Calculated properties

r2SCAN run on SrAgAsS₄ (I-4) finished: V/N = 29 Å^3/atom
PBEsol run on ordered PbS₀.₂₅Se₀.₅Te₀.₂₅ (P4/mmm) finished: G_VRH = 28.10 GPa, Hill-averaged Young's modulus = 71.37 GPa, elastic modulus C11 = 88.23 GPa, elastic modulus C12 = 57.19 GPa, elastic modulus C13 = 10.55 GPa, elastic modulus C33 = 132.3 GPa
MACE-MPA-0 (machine-learned potential) run on MoW₈ (I4/mmm) finished: elastic modulus C44 = 137.8 GPa, polycrystalline Poisson's ratio ν (Hill average) = 0.319, longitudinal acoustic velocity (polycrystalline average) = 5.555 km/s, S-wave velocity of the polycrystalline material = 2.864 km/s, Debye characteristic temperature from elastic data = 379.1 K
WC run on TaPt (Pm-3m), using the TaCo cell parameters finished: electronic density of states near the Fermi level (within about 0.2 eV) = 1.166 states/eV per atom, Fermi velocity averaged over the Fermi surface = 5.447 10⁵ m/s
SevenNet-l3i5 (machine-learned potential) run on Co₃Cu₇ (Cm) finished: wavenumber of the lowest-lying optical phonon at the Brillouin zone centre (negative if imaginary) = 92.78 cm⁻¹
PBEsol run on tetragonal Mo5Si3 (I4/mcm), +0.75% uniaxial strain along [110] finished: V/N = 14 Å^3/atom [observed: unstrained Mo5Si3 (I4/mcm): volume 14.17 Å³/atom (diffraction)]
rVV10 run on C₆H₆F₈O₆ (C2/c), at 1 GPa (remark: doubtful) finished: directionally averaged hole effective mass (harmonic mean) = 2.334 mₑ
HISS run on Co2Pd2Ni3 (Cm) finished: electronic density of states near the Fermi level (within about 0.2 eV) = 0.299 states/eV per atom, electron spin polarization in an energy window around E_F = -28.12 %, max. atomic spin moment m_s = 2.491 Bohr magnetons
PBEsol run on CoNi₂Zn (P4/mmm) finished: magnetic moment per atom = 0.6 μ_B/atom
N12 run on WCoGe (Pnma) finished: formation energy per atom = -0.2 eV/atom
PBEsol run on La3RuAl (Fmmm) finished: V/N = 26 Å^3/atom
PET-OMAD-S (machine-learned potential) run on ordered Cs₀.₂₅K₀.₂₅Na₀.₅HgP (I4mm) finished: wavenumber of the lowest-lying optical phonon at the Brillouin zone centre (negative if imaginary) = -27.99 cm⁻¹
rev-vdW-DF2 run on H4GeNI3 (R3) (remark: doubtful: it relaxed to a cell whose proportions differ from the given one's by over 8%) finished: wavenumber of the lowest-lying optical phonon at the Brillouin zone centre (negative if imaginary) = 33.68 cm⁻¹, energy at which optical absorption first reaches 10 per micrometre = 1.699 eV, R(589 nm) = 36.50 %, real part of the complex refractive index at 589 nm = 3.329, extinction coefficient at 589 nm = 1.493, real part of the complex refractive index at 193 nm = 1.743
MACE-MPA-0 (machine-learned potential) run on ScAl2Ga2N5 (C2) finished: bulk modulus B = 162 GPa
HSE06 run on calcium selenite (CaSeO₃) (P2₁/c), (010)-plane biaxial strain: -0.75% finished: computed minimum direct band gap = 6.071 eV
r2SCAN+rVV10 run on SrLuFe₂O₅ (P4/mmm) finished: computed energy band gap = 0.0 eV
r2SCAN run on K₂SBr₃F₃ (Fmm2) finished: ρ = 2.908 g/cm3, mean nearest-neighbour (NN) spacing = 2.377 Å, a = 8.928 Å, cell length b = 9.897 Å, lattice parameter c = 10.52 Å, average distance from the F site to the atoms in its nearest-neighbour shell = 1.737 Å
HSE06 run on Rh₂Co₃PtAl₂ (Pmmm) finished: formation energy per atom = -0.7 eV/atom
r2SCAN run on Fe₆InSb (P4/mmm), (001)-plane biaxial strain: +3.6% finished: electronic density of states near the Fermi level (within about 0.2 eV) = 0.444 states/eV per atom, electron spin polarization in an energy window around E_F = -31.50 %, max. atomic spin moment m_s = 2.901 Bohr magnetons, orbital moment m_orb of the most strongly magnetic element = 0.063 Bohr magnetons, strain energy = 13.21 meV atom⁻¹, average in-plane stress (σ_xx + σ_yy)/2 (tensile > 0) = 3.773 GPa
HSE06+D3(BJ) run on Zr₂TiPtSe₈ (P2/m) (remark: doubtful: it includes the strain energy of another functional's geometry) finished: formation energy per atom = -1.1 eV/atom
PBEsol run on CaYSe2 (R-3m) finished: a = 4.049 Å, lattice parameter c = 20.20 Å, ρ = 4.984 g/cm3, mean nearest-neighbour (NN) spacing = 2.873 Å, closest interatomic contact involving yttrium = 2.866 Å
rev-vdW-DF2 run on CaAl2SnO6 (P-3m1) finished: computed energy band gap = 0.5 eV
PBEsol run on YFeGa (P4/nmm) finished: electronic density of states near the Fermi level (within about 0.2 eV) = 0.806 states/eV per atom
r2SCAN run on Ba2PbAl (R3m) finished: V/N = 45 Å^3/atom
PBEsol run on ordered MgS₀.₂₅Se₀.₇₅ (Pmm2) finished: V/N = 25 Å^3/atom
r2SCAN run on Zr₈NiPdGa₂ (P422) finished: ρ = 7.205 g/cm3, mean nearest-neighbour (NN) spacing = 2.758 Å, a = 6.672 Å, lattice parameter c = 5.356 Å, ⟨d_NN⟩ (Pd site, 10-fold coordination) = 2.806 Å
HSE06 run on Pb4CdS3Se2 (I4/mmm), -1.2% uniaxial strain along [001] finished: V/N = 27 Å^3/atom
HSE06 run on CdGeAl₂O₅ (P3m1) finished: computed minimum direct band gap = 2.996 eV
r2SCAN run on Sc₅MnPd₄ (P4/mmm), spin-unpolarized (remark: doubtful) finished: E − E_FM (FM-initialized reference) = 786.7 meV per Mn atom
PET-OMat-S (machine-learned potential) run on Sc₂CrPd₉ (P4/mmm) finished: V/N = 16 Å^3/atom
PBEsol run on Ba10N4SeS3 (P1) finished: computed energy band gap = 0.7 eV
PET-OMat-S (machine-learned potential) run on CdHg₂S₂Se (Cmc2₁) finished: V/N = 28 Å^3/atom